When NaO₄I [I4₁/a] (+1.2% uniaxial strain along [110]) is calculated with DFT-LDA, the energy relative to the unstrained cell is 0.336 meV/atom and the uniaxial stress, positive in tension is 0.640 GPa. When Pb₇S₅Te₂ [C2/m] (-1.5% uniaxial strain along [010]) is calculated with DFT (PBEsol), the energy relative to the unstrained cell is 1.144 meV/atom and the uniaxial stress, positive in tension is -0.882 GPa. We ran HSE06 hybrid DFT on scandium gallium aluminum nitride (ScGaAlN₃) [Imm2] (+2% biaxial strain in the (001) plane) and found that its calculated band gap is 3.07 eV. When trigonal Te [P3121] (+1.2% uniaxial strain along [1-100]) is calculated with DFT-LDA, the volume is 32.3 Å³ per atom. When unstrained Te (P3121) is measured, the volume is 34.00 Å³/atom (diffraction). We ran SevenNet-0 (machine-learned potential) on beryllium zinc selenide (BeZn₃Se₄) [P3m1] and found that its energy of formation is -0.71 eV per atom. We ran PET-OMat-S (machine-learned potential) on Ni₄GeSi₃ [Pm] and found that its bulk modulus is 156 GPa. When HgCdSSe [Pmm2] is calculated with DFT (PBEsol), the density is 6.591 g/cm³, the mean distance to the nearest neighbour is 2.563 Å, the lattice constant a is 4.228 Å, the lattice constant b is 4.233 Å, the lattice constant c is 5.969 Å and the mean distance from the Cd site to its 4 nearest neighbours is 2.579 Å. When indium gallium aluminum oxide (InGa₂AlO₆) [R3] (-3% uniaxial strain along [0001]) is calculated with DFT (PBEsol), the calculated smallest direct gap is 2.856 eV. When SnGeSi2O8 [Pm] (-1% biaxial strain in the (001) plane) is calculated with DFT (PBEsol), the lattice constant a is 4.319 Å, the lattice constant b is 2.841 Å, the lattice constant c is 8.989 Å, the density is 5.652 g/cm³, the mean distance to the nearest neighbour is 1.833 Å and the shortest distance from O to its first shell of neighbours is 1.784 Å. When calcium lead zirconium oxide (CaPb₂Zr₃O₉) [Amm2] is calculated with revPBE (remark: doubtful: it includes the strain energy of another functional's geometry), the energy of formation is -2.58 eV per atom. We ran DFT (PBE) on GaP [R-3m] (-1.6% biaxial strain in the (10-10) plane) and found that its lattice constant a is 3.891 Å, its lattice constant c is 18.99 Å, its density is 4.080 g/cm³, its mean distance to the nearest neighbour is 2.290 Å, its shortest distance from Ga to its first shell of neighbours is 2.381 Å and its longest distance from Ga to its first shell of neighbours is 2.450 Å. Experiment gives unstrained GaP (zinc-blende, F-43m) a density of 4.129 g/cm³ (X-ray density from lattice constant). When nevskite (bismuth monoselenide) (+1.5% biaxial strain in the (0001) plane) is calculated with PBE+D3(BJ), the volume is 29.4 Å³ per atom. In experiments on unstrained BiSe (Fm-3m), the volume is 26.87 Å³/atom (diffraction). We ran r2SCAN meta-GGA on strontium tin titanium oxide (SrSnTi₂O₆) [Amm2] and found that its energy of formation is -2.94 eV per atom. We ran DFT (PBE) on gold copper iodide (AuCuI₂) [P3m1] and found that its calculated band gap is 0.30 eV. We ran r2SCAN meta-GGA on cadmium mercury zinc telluride (CdHg₂Zn₂Te₅) [Imm2] (+0.75% uniaxial strain along [100]) and found that its lowest optical phonon at the zone centre (negative if imaginary) is 15.40 cm⁻¹. When intermetallic Ta₃Al₅ [P4/mmm] is calculated with DFT (PBEsol), the energy of formation is -0.23 eV per atom. When Mn4GaAlB4 [C2/m] (+1.5% biaxial strain in the (010) plane, other dimensions held) is calculated with DFT (PBE), the density of states within about 0.2 eV of the Fermi level is 0.559 states/eV per atom, the spin polarisation near the Fermi level is 29.66 %, the largest spin moment on one atom is 0.499 μB and the mean in-plane stress, positive in tension is 7.641 GPa. When rock-salt AgBr [Fm-3m] is calculated with revPBE+D3(BJ), the volume is 23.3 Å³ per atom. When AgBr (Fm-3m) is measured, the volume is 24.07 Å³/atom (diffraction). When ScInN2 [C2/m] is calculated with SevenNet-0 (machine-learned potential), the shear modulus (Hill average) is 85.18 GPa and the Young's modulus (Hill average) is 219.3 GPa. We ran DFT-LDA on MoReS₃Se [Pm] and found that its density of states within about 0.2 eV of the Fermi level is 0.514 states/eV per atom. When cadmium zinc telluride (CdZnTe₂) [P3m1] is calculated with PET-OMAD-S (machine-learned potential), the lowest optical phonon at the zone centre (negative if imaginary) is 33.35 cm⁻¹. When InGaPAs [R3m] is calculated with DFT (PBE), the energy of formation is -0.28 eV per atom. We ran MACE-MPA-0+D3(BJ) (machine-learned potential) on anti-Ruddlesden-Popper Ca₄Sb₂O [I4/mmm] (remark: without LO-TO splitting) and found that its top optical phonon is 348 cm⁻¹. We ran WC on GaB3N2Sb2 [Pmm2] and found that its density of states within about 0.2 eV of the Fermi level is 0.098 states/eV per atom.